With Boltzmann equation in PET-MAD, on a structure that the potential relaxed and DFT didn't, we obtain for MgK2GeS4 (I-42m) (temperature: 300) a mean lattice thermal conductivity κL at 300 K (BTE, machine learning potential) of 1.95 W/m·K, a BTE-calculated κ_latt in the direction of easiest heat flow at 300 K (ML interatomic potential) of 3.33 W/m·K, a lattice thermal conductivity along the least conductive direction at 300 K (BTE, machine-learned potential) of 1.25 W/m·K, a max/min LTC anisotropy at 300 K (MLIP-BTE) of 2.65, an isotropic average of κl at 300 K in the absence of isotopic disorder (MLFF-based Boltzmann transport calculation) of 1.97 W/m·K and an average fractional linewidth Γ/ω at T = 300 K from the phonon BTE with an ML potential of 3.19 %.
Calculations on Be8Pt2LuLi (R3m) (temperature: 300) with Boltzmann equation in PET-MAD, on a structure that the potential relaxed and DFT didn't yield a mean lattice thermal conductivity κL at 300 K (BTE, machine learning potential) of 3.56 W/m·K, a BTE-calculated κ_latt in the direction of easiest heat flow at 300 K (ML interatomic potential) of 3.88 W/m·K, a lattice thermal conductivity along the least conductive direction at 300 K (BTE, machine-learned potential) of 2.93 W/m·K, a max/min LTC anisotropy at 300 K (MLIP-BTE) of 1.32, an isotropic average of κl at 300 K in the absence of isotopic disorder (MLFF-based Boltzmann transport calculation) of 3.59 W/m·K and an average fractional linewidth Γ/ω at T = 300 K from the phonon BTE with an ML potential of 1.54 %.
Calculations on IrRhP2Te2 (P2_1) (temperature: 300) with Boltzmann equation in PET-MAD, on a structure that the potential relaxed and DFT didn't yield a mean lattice thermal conductivity κL at 300 K (BTE, machine learning potential) of 24.56 W/m·K, a BTE-calculated κ_latt in the direction of easiest heat flow at 300 K (ML interatomic potential) of 26.97 W/m·K, a lattice thermal conductivity along the least conductive direction at 300 K (BTE, machine-learned potential) of 22.01 W/m·K, a max/min LTC anisotropy at 300 K (MLIP-BTE) of 1.22, an isotropic average of κl at 300 K in the absence of isotopic disorder (MLFF-based Boltzmann transport calculation) of 25.88 W/m·K and an average fractional linewidth Γ/ω at T = 300 K from the phonon BTE with an ML potential of 0.26 %.
With Boltzmann equation in PET-MAD, on a structure that the potential relaxed and DFT didn't, we obtain for BaKSb (P6_3/mmc) (temperature: 300) a mean lattice thermal conductivity κL at 300 K (BTE, machine learning potential) of 0.99 W/m·K, a BTE-calculated κ_latt in the direction of easiest heat flow at 300 K (ML interatomic potential) of 1.14 W/m·K, a lattice thermal conductivity along the least conductive direction at 300 K (BTE, machine-learned potential) of 0.92 W/m·K, a max/min LTC anisotropy at 300 K (MLIP-BTE) of 1.23, an isotropic average of κl at 300 K in the absence of isotopic disorder (MLFF-based Boltzmann transport calculation) of 1.00 W/m·K and an average fractional linewidth Γ/ω at T = 300 K from the phonon BTE with an ML potential of 3.66 %.
With Boltzmann equation in PET-OMat, on a structure that the potential relaxed and DFT didn't, we obtain for ScGd3O6 (Ia-3) (temperature: 300) a mean lattice thermal conductivity κL at 300 K (BTE, machine learning potential) of 5.12 W/m·K, a BTE-calculated κ_latt in the direction of easiest heat flow at 300 K (ML interatomic potential) of 5.12 W/m·K, a lattice thermal conductivity along the least conductive direction at 300 K (BTE, machine-learned potential) of 5.12 W/m·K, a max/min LTC anisotropy at 300 K (MLIP-BTE) of 1.00, an isotropic average of κl at 300 K in the absence of isotopic disorder (MLFF-based Boltzmann transport calculation) of 5.13 W/m·K and an average fractional linewidth Γ/ω at T = 300 K from the phonon BTE with an ML potential of 2.94 %.
With Boltzmann equation in PET-MAD, on a structure that the potential relaxed and DFT didn't, we obtain for magnesium selenide (P6_3/mmc) (temperature: 300) a mean lattice thermal conductivity κL at 300 K (BTE, machine learning potential) of 8.18 W/m·K, a BTE-calculated κ_latt in the direction of easiest heat flow at 300 K (ML interatomic potential) of 12.31 W/m·K, a lattice thermal conductivity along the least conductive direction at 300 K (BTE, machine-learned potential) of 6.12 W/m·K, a max/min LTC anisotropy at 300 K (MLIP-BTE) of 2.01, an isotropic average of κl at 300 K in the absence of isotopic disorder (MLFF-based Boltzmann transport calculation) of 8.41 W/m·K and an average fractional linewidth Γ/ω at T = 300 K from the phonon BTE with an ML potential of 3.08 %.
Calculations on KB5C (P4mm) (temperature: 300) with Boltzmann equation in PET-MAD, on a structure that the potential relaxed and DFT didn't yield a mean lattice thermal conductivity κL at 300 K (BTE, machine learning potential) of 40.49 W/m·K, a BTE-calculated κ_latt in the direction of easiest heat flow at 300 K (ML interatomic potential) of 43.61 W/m·K, a lattice thermal conductivity along the least conductive direction at 300 K (BTE, machine-learned potential) of 38.92 W/m·K, a max/min LTC anisotropy at 300 K (MLIP-BTE) of 1.12, an isotropic average of κl at 300 K in the absence of isotopic disorder (MLFF-based Boltzmann transport calculation) of 45.20 W/m·K and an average fractional linewidth Γ/ω at T = 300 K from the phonon BTE with an ML potential of 0.60 %.
With Boltzmann equation in PET-MAD, on a structure that the potential relaxed and DFT didn't, we obtain for Sn2GeSi (I-42d) (temperature: 300) a mean lattice thermal conductivity κL at 300 K (BTE, machine learning potential) of 33.99 W/m·K, a BTE-calculated κ_latt in the direction of easiest heat flow at 300 K (ML interatomic potential) of 34.67 W/m·K, a lattice thermal conductivity along the least conductive direction at 300 K (BTE, machine-learned potential) of 32.64 W/m·K, a max/min LTC anisotropy at 300 K (MLIP-BTE) of 1.06, an isotropic average of κl at 300 K in the absence of isotopic disorder (MLFF-based Boltzmann transport calculation) of 37.85 W/m·K and an average fractional linewidth Γ/ω at T = 300 K from the phonon BTE with an ML potential of 0.51 %.
With Boltzmann equation in PET-OMat, on a structure that the potential relaxed and DFT didn't, we obtain for NiPbNa2O4 (I-42d) (temperature: 300) a mean lattice thermal conductivity κL at 300 K (BTE, machine learning potential) of 3.53 W/m·K, a BTE-calculated κ_latt in the direction of easiest heat flow at 300 K (ML interatomic potential) of 3.56 W/m·K, a lattice thermal conductivity along the least conductive direction at 300 K (BTE, machine-learned potential) of 3.46 W/m·K, a max/min LTC anisotropy at 300 K (MLIP-BTE) of 1.03, an isotropic average of κl at 300 K in the absence of isotopic disorder (MLFF-based Boltzmann transport calculation) of 3.53 W/m·K and an average fractional linewidth Γ/ω at T = 300 K from the phonon BTE with an ML potential of 2.72 %.
With Boltzmann equation in PET-OMat, on a structure that the potential relaxed and DFT didn't, we obtain for SnNiCu2O4 (P2/c) (temperature: 300) a mean lattice thermal conductivity κL at 300 K (BTE, machine learning potential) of 13.21 W/m·K, a BTE-calculated κ_latt in the direction of easiest heat flow at 300 K (ML interatomic potential) of 22.11 W/m·K, a lattice thermal conductivity along the least conductive direction at 300 K (BTE, machine-learned potential) of 7.74 W/m·K, a max/min LTC anisotropy at 300 K (MLIP-BTE) of 2.86, an isotropic average of κl at 300 K in the absence of isotopic disorder (MLFF-based Boltzmann transport calculation) of 13.51 W/m·K and an average fractional linewidth Γ/ω at T = 300 K from the phonon BTE with an ML potential of 1.92 %.
Calculations on Ta3ScO6 (P6_3/mcm) (temperature: 300) with Boltzmann equation in PET-MAD, on a structure that the potential relaxed and DFT didn't yield a mean lattice thermal conductivity κL at 300 K (BTE, machine learning potential) of 37.81 W/m·K, a BTE-calculated κ_latt in the direction of easiest heat flow at 300 K (ML interatomic potential) of 52.17 W/m·K, a lattice thermal conductivity along the least conductive direction at 300 K (BTE, machine-learned potential) of 9.10 W/m·K, a max/min LTC anisotropy at 300 K (MLIP-BTE) of 5.73, an isotropic average of κl at 300 K in the absence of isotopic disorder (MLFF-based Boltzmann transport calculation) of 38.65 W/m·K and an average fractional linewidth Γ/ω at T = 300 K from the phonon BTE with an ML potential of 0.66 %.
Calculations on Na4WO5 (P21/c) (temperature: 300) with Boltzmann equation in PET-MAD, on a structure that the potential relaxed and DFT didn't yield a mean lattice thermal conductivity κL at 300 K (BTE, machine learning potential) of 2.37 W/m·K, a BTE-calculated κ_latt in the direction of easiest heat flow at 300 K (ML interatomic potential) of 2.64 W/m·K, a lattice thermal conductivity along the least conductive direction at 300 K (BTE, machine-learned potential) of 2.03 W/m·K, a max/min LTC anisotropy at 300 K (MLIP-BTE) of 1.30, an isotropic average of κl at 300 K in the absence of isotopic disorder (MLFF-based Boltzmann transport calculation) of 2.37 W/m·K and an average fractional linewidth Γ/ω at T = 300 K from the phonon BTE with an ML potential of 3.53 %.
With Boltzmann equation in PET-OMat, on a structure that the potential relaxed and DFT didn't, we obtain for Pd4NiO5 (P-1) (temperature: 300) a mean lattice thermal conductivity κL at 300 K (BTE, machine learning potential) of 39.92 W/m·K, a BTE-calculated κ_latt in the direction of easiest heat flow at 300 K (ML interatomic potential) of 44.23 W/m·K, a lattice thermal conductivity along the least conductive direction at 300 K (BTE, machine-learned potential) of 36.38 W/m·K, a max/min LTC anisotropy at 300 K (MLIP-BTE) of 1.22, an isotropic average of κl at 300 K in the absence of isotopic disorder (MLFF-based Boltzmann transport calculation) of 43.65 W/m·K and an average fractional linewidth Γ/ω at T = 300 K from the phonon BTE with an ML potential of 0.45 %.
Calculations on Ga3ZnGeP5 (R3m) (temperature: 300) with Boltzmann equation in PET-MAD, on a structure that the potential relaxed and DFT didn't yield a mean lattice thermal conductivity κL at 300 K (BTE, machine learning potential) of 30.68 W/m·K, a BTE-calculated κ_latt in the direction of easiest heat flow at 300 K (ML interatomic potential) of 33.87 W/m·K, a lattice thermal conductivity along the least conductive direction at 300 K (BTE, machine-learned potential) of 24.29 W/m·K, a max/min LTC anisotropy at 300 K (MLIP-BTE) of 1.39, an isotropic average of κl at 300 K in the absence of isotopic disorder (MLFF-based Boltzmann transport calculation) of 32.44 W/m·K and an average fractional linewidth Γ/ω at T = 300 K from the phonon BTE with an ML potential of 0.73 %.
With Boltzmann equation in PET-MAD, on a structure that the potential relaxed and DFT didn't, we obtain for Be4HgTe5 (P-4m2) (temperature: 300) a mean lattice thermal conductivity κL at 300 K (BTE, machine learning potential) of 4.63 W/m·K, an isotropic average of κl at 300 K in the absence of isotopic disorder (MLFF-based Boltzmann transport calculation) of 5.20 W/m·K, an average fractional linewidth Γ/ω at T = 300 K from the phonon BTE with an ML potential of 1.69 %, a coherence fraction κC/κL at 300 K (MLIP, BTE) of 3.83 %, a four-phonon scattering fraction for heat-carrying phonons at 300 K (BTE, MLIP) of 11.4 % and a phonon MFP at 50% of cumulative κL at 300 K from the Boltzmann transport equation with an MLIP of 27.1 nm.
Calculations on NiMgO2 (P4/mmm) (temperature: 300, grain: 20) with Boltzmann equation in PET-OMat, on a structure that the potential relaxed and DFT didn't yield a mean lattice thermal conductivity κL at 300 K (BTE, machine learning potential) of 31.81 W/m·K, a BTE-calculated κ_latt in the direction of easiest heat flow at 300 K (ML interatomic potential) of 32.72 W/m·K, a lattice thermal conductivity along the least conductive direction at 300 K (BTE, machine-learned potential) of 29.97 W/m·K, a max/min LTC anisotropy at 300 K (MLIP-BTE) of 1.09, an isotropic average of κl at 300 K in the absence of isotopic disorder (MLFF-based Boltzmann transport calculation) of 33.02 W/m·K and an average fractional linewidth Γ/ω at T = 300 K from the phonon BTE with an ML potential of 1.55 %.
As measured, Y2O3 (bixbyite, Ia-3) has a thermal conductivity of 13.6 W/(m K) (303 K, undoped). With Boltzmann equation in PET-MAD, on a structure that the potential relaxed and DFT didn't, we obtain for yttria (R-3c) (temperature: 300) a mean lattice thermal conductivity κL at 300 K (BTE, machine learning potential) of 13.83 W/m·K, a BTE-calculated κ_latt in the direction of easiest heat flow at 300 K (ML interatomic potential) of 13.90 W/m·K, a lattice thermal conductivity along the least conductive direction at 300 K (BTE, machine-learned potential) of 13.69 W/m·K, a max/min LTC anisotropy at 300 K (MLIP-BTE) of 1.01, an isotropic average of κl at 300 K in the absence of isotopic disorder (MLFF-based Boltzmann transport calculation) of 13.83 W/m·K and an average fractional linewidth Γ/ω at T = 300 K from the phonon BTE with an ML potential of 1.58 %.
With Boltzmann equation in PET-MAD, on a structure that the potential relaxed and DFT didn't, we obtain for HfBaSe3 (Pnma) (temperature: 300) a mean lattice thermal conductivity κL at 300 K (BTE, machine learning potential) of 1.74 W/m·K, a BTE-calculated κ_latt in the direction of easiest heat flow at 300 K (ML interatomic potential) of 2.81 W/m·K, a lattice thermal conductivity along the least conductive direction at 300 K (BTE, machine-learned potential) of 1.18 W/m·K, a max/min LTC anisotropy at 300 K (MLIP-BTE) of 2.37, an isotropic average of κl at 300 K in the absence of isotopic disorder (MLFF-based Boltzmann transport calculation) of 1.76 W/m·K and an average fractional linewidth Γ/ω at T = 300 K from the phonon BTE with an ML potential of 1.88 %.
With Boltzmann equation in PET-MAD, on a structure that the potential relaxed and DFT didn't, we obtain for CdAg2GeSe4 (I-4) (temperature: 300) a mean lattice thermal conductivity κL at 300 K (BTE, machine learning potential) of 0.49 W/m·K, a BTE-calculated κ_latt in the direction of easiest heat flow at 300 K (ML interatomic potential) of 0.51 W/m·K, a lattice thermal conductivity along the least conductive direction at 300 K (BTE, machine-learned potential) of 0.46 W/m·K, a max/min LTC anisotropy at 300 K (MLIP-BTE) of 1.10, an isotropic average of κl at 300 K in the absence of isotopic disorder (MLFF-based Boltzmann transport calculation) of 0.50 W/m·K and an average fractional linewidth Γ/ω at T = 300 K from the phonon BTE with an ML potential of 7.68 %.
Calculations on La3AsO3 (C2/c) (temperature: 300) with Boltzmann equation in PET-MAD, on a structure that the potential relaxed and DFT didn't yield a mean lattice thermal conductivity κL at 300 K (BTE, machine learning potential) of 4.83 W/m·K, a BTE-calculated κ_latt in the direction of easiest heat flow at 300 K (ML interatomic potential) of 6.18 W/m·K, a lattice thermal conductivity along the least conductive direction at 300 K (BTE, machine-learned potential) of 2.58 W/m·K, a max/min LTC anisotropy at 300 K (MLIP-BTE) of 2.40, an isotropic average of κl at 300 K in the absence of isotopic disorder (MLFF-based Boltzmann transport calculation) of 4.83 W/m·K and an average fractional linewidth Γ/ω at T = 300 K from the phonon BTE with an ML potential of 1.53 %.
Calculations on vanadyl arsenate (P4/n) (temperature: 300) with Boltzmann equation in PET-MAD, on a structure that the potential relaxed and DFT didn't yield a mean lattice thermal conductivity κL at 300 K (BTE, machine learning potential) of 8.30 W/m·K, a BTE-calculated κ_latt in the direction of easiest heat flow at 300 K (ML interatomic potential) of 10.98 W/m·K, a lattice thermal conductivity along the least conductive direction at 300 K (BTE, machine-learned potential) of 2.96 W/m·K, a max/min LTC anisotropy at 300 K (MLIP-BTE) of 3.71, an isotropic average of κl at 300 K in the absence of isotopic disorder (MLFF-based Boltzmann transport calculation) of 8.32 W/m·K and an average fractional linewidth Γ/ω at T = 300 K from the phonon BTE with an ML potential of 1.76 %.
With Boltzmann equation in PET-MAD, on a structure that the potential relaxed and DFT didn't, we obtain for AlZnAsSe (R3m) (temperature: 300, grain: 20) a mean lattice thermal conductivity κL at 300 K (BTE, machine learning potential) of 18.52 W/m·K, a BTE-calculated κ_latt in the direction of easiest heat flow at 300 K (ML interatomic potential) of 19.26 W/m·K, a lattice thermal conductivity along the least conductive direction at 300 K (BTE, machine-learned potential) of 17.04 W/m·K, a max/min LTC anisotropy at 300 K (MLIP-BTE) of 1.13, an isotropic average of κl at 300 K in the absence of isotopic disorder (MLFF-based Boltzmann transport calculation) of 19.26 W/m·K and an average fractional linewidth Γ/ω at T = 300 K from the phonon BTE with an ML potential of 0.72 %.
When AlTaO4 (C2/m) is measured, the thermal conductivity is 3.9 W/(m K) (polycrystal, 94.5% dense, 298 K, laser flash with DSC heat capacity). Calculations on AlTaO4 (I41md) (temperature: 300) with Boltzmann equation in PET-MAD, on a structure that the potential relaxed and DFT didn't yield a mean lattice thermal conductivity κL at 300 K (BTE, machine learning potential) of 12.18 W/m·K, a BTE-calculated κ_latt in the direction of easiest heat flow at 300 K (ML interatomic potential) of 14.53 W/m·K, a lattice thermal conductivity along the least conductive direction at 300 K (BTE, machine-learned potential) of 11.00 W/m·K, a max/min LTC anisotropy at 300 K (MLIP-BTE) of 1.32, an isotropic average of κl at 300 K in the absence of isotopic disorder (MLFF-based Boltzmann transport calculation) of 12.18 W/m·K and an average fractional linewidth Γ/ω at T = 300 K from the phonon BTE with an ML potential of 1.78 %.
Calculations on aluminium arsenate (I4_1md) (temperature: 300) with Boltzmann equation in PET-MAD, on a structure that the potential relaxed and DFT didn't yield a mean lattice thermal conductivity κL at 300 K (BTE, machine learning potential) of 26.62 W/m·K, a BTE-calculated κ_latt in the direction of easiest heat flow at 300 K (ML interatomic potential) of 31.12 W/m·K, a lattice thermal conductivity along the least conductive direction at 300 K (BTE, machine-learned potential) of 24.36 W/m·K, a max/min LTC anisotropy at 300 K (MLIP-BTE) of 1.28, an isotropic average of κl at 300 K in the absence of isotopic disorder (MLFF-based Boltzmann transport calculation) of 26.65 W/m·K and an average fractional linewidth Γ/ω at T = 300 K from the phonon BTE with an ML potential of 0.86 %.